First-principles data

Task: estimate the r2SCAN+rVV10 result for monoclinic BiSbS₂I₂ (space group P2₁/m, no. 11).
Answer: cell volume per atom 30.6 Å³/atom

Q: What does r2SCAN+rVV10 give for HfNb2Cd (space group Cmm2)?
A: The cell volume per atom is 19.3 Å³/atom.

Task: estimate the DFT-r2SCAN result for rhombohedral TaCaRbO₄ (space group R3̄, no. 148).
Answer: cell volume per atom 20.2 Å³/atom

Q: What does r2SCAN+rVV10 give for trigonal Bi₂CsClF₆ (space group P3̄m1, no. 164)?
A: The cell volume per atom is 17.7 Å³/atom.

Task: estimate the HSE06+D3 result for tetragonal GaLiSe₂ (space group I4/mcm, no. 140).
Answer: cell volume per atom 19.7 Å³/atom
In experiments on GaLiSe2 (Pna21), the volume is 22.98 Å³/atom (diffraction).

Task: estimate the DFT-r2SCAN result for tetragonal CdCuCsTe₂ (space group I4̄m2, no. 119).
Answer: cell volume per atom 32.5 Å³/atom

Task: estimate the DFT-r2SCAN result for GaAl2 (space group P-6m2).
Answer: cell volume per atom 16.3 Å³/atom

Q: What does r2SCAN+rVV10 give for orthorhombic Nb₂NaS₄ (space group Pmm2, no. 25)?
A: The cell volume per atom is 20.1 Å³/atom.

Task: estimate the DFT-PBE result for cubic MoHfSi (space group F4̄3m, no. 216).
Answer: cell volume per atom 18.6 Å³/atom

Task: estimate the DFT-r2SCAN result for LiMgAgZn (space group F-43m).
Answer: cell volume per atom 16.5 Å³/atom

Q: What does DFT-r2SCAN give for orthorhombic AlHS₂ (space group Pna2₁, no. 33)?
A: The cell volume per atom is 19.4 Å³/atom.

Task: estimate the r2SCAN+D4 result for orthorhombic HgIF (space group Pmmn, no. 59).
Answer: cell volume per atom 27.1 Å³/atom

Task: estimate the DFT-PBE result for tetragonal Al₄Pd₄Lu (space group P4/mmm, no. 123).
Answer: cell volume per atom 16.8 Å³/atom

Q: What does DFT-r2SCAN give for hexagonal Pd₂BaLi₆ (space group P6/mmm, no. 191)?
A: The cell volume per atom is 19.8 Å³/atom.

Q: What does DFT-r2SCAN give for orthorhombic ordered K₀.₇₅Na₀.₂₅F (space group Fmm2, no. 42)?
A: The cell volume per atom is 17.4 Å³/atom.

Task: estimate the DFT-r2SCAN result for BaHoNi2O5 (space group P4/mmm).
Answer: cell volume per atom 12.1 Å³/atom

Task: estimate the DFT-r2SCAN result for monoclinic MgCl₂O₄ (space group C2, no. 5).
Answer: cell volume per atom 15.4 Å³/atom

Q: What does DFT-r2SCAN give for Bi2SeS2 (space group P-3m1)?
A: The cell volume per atom is 28.6 Å³/atom.

Task: estimate the DFT-r2SCAN result for hexagonal PbAgLu (space group P6₃mc, no. 186).
Answer: cell volume per atom 23.9 Å³/atom

Q: What does rev-vdW-DF2 give for tetragonal CdSr₂Cl₄F₂ (space group P4̄m2, no. 115)?
A: The cell volume per atom is 22.5 Å³/atom.

Q: What does r2SCAN+rVV10 give for orthorhombic AlY₃C₃ (space group Pmma, no. 51)?
A: The cell volume per atom is 17.8 Å³/atom.

Task: estimate the DFT-r2SCAN result for triclinic Ir₂Na₅HF₁₂ (space group P1, no. 1).
Answer: cell volume per atom 12.8 Å³/atom

Task: estimate the DFT-r2SCAN result for tetragonal Li₅H (space group I4/mmm, no. 139).
Answer: cell volume per atom 16.1 Å³/atom

Q: What does DFT-HSE06 give for hexagonal ordered InGa₀.₅Al₀.₅O₃ (space group P6̄m2, no. 187)?
A: The cell volume per atom is 11.2 Å³/atom.

Q: What does DFT-r2SCAN give for BaCuTeF (space group P4/nmm)?
A: The cell volume per atom is 23.0 Å³/atom.

Q: What does DFT-r2SCAN give for Ta6InGa (space group Pm-3)?
A: The cell volume per atom is 17.9 Å³/atom.

Q: What does DFT-r2SCAN give for cubic Sc₃Sb (space group Pm3̄m, no. 221)?
A: The cell volume per atom is 22.8 Å³/atom.

Q: What does DFT-r2SCAN give for monoclinic AuLi₅N₂ (space group C2/m, no. 12)?
A: The cell volume per atom is 11.2 Å³/atom.

Task: estimate the r2SCAN+rVV10 result for Ge2(SH)2S3 (space group Fdd2).
Answer: cell volume per atom 22.8 Å³/atom

Q: What does DFT-r2SCAN give for tetragonal RhNiSb (space group P4/nmm, no. 129)?
A: The cell volume per atom is 15.3 Å³/atom.

Q: What does DFT-r2SCAN give for triclinic MoRbB₃O₈ (space group P1, no. 1)?
A: The cell volume per atom is 15.3 Å³/atom.

Task: estimate the optB86b-vdW result for monoclinic AsNS₂F₆ (space group C2/m, no. 12).
Answer: cell volume per atom 15.8 Å³/atom